- rock salt InP: PBEsol atomic volume 20.3 A^3/atom [expt.: InP (F-43m): volume 25.27 Å³/atom (diffraction)]